DFT results

Q: What does optPBE-vdW give for tetragonal LaPd<sub>2</sub>Al<sub>2</sub> (space group No. 129) (ε<sub>biax</sub> = +1.5% in the (001) plane)?
A: The atomic volume is 20.3 Å³ per atom.

Task: estimate the rVV10 result for monoclinic AsOF (space group No. 9).
Answer: atomic volume 16.3 Å³ per atom

Task: estimate the rev-vdW-DF2 result for orthorhombic S (space group No. 63) (at 6 gigapascals).
Answer: atomic volume 19.4 Å³ per atom
When S (Fddd) at ambient pressure is measured, the volume is 25.32 Å³/atom (diffraction).

Q: What does DFT-PBEsol give for tetragonal Au<sub>3</sub>TaTe<sub>4</sub> (space group No. 111) (ε<sub>biax</sub> = -1% in the (001) plane)?
A: The atomic volume is 26.8 Å³ per atom.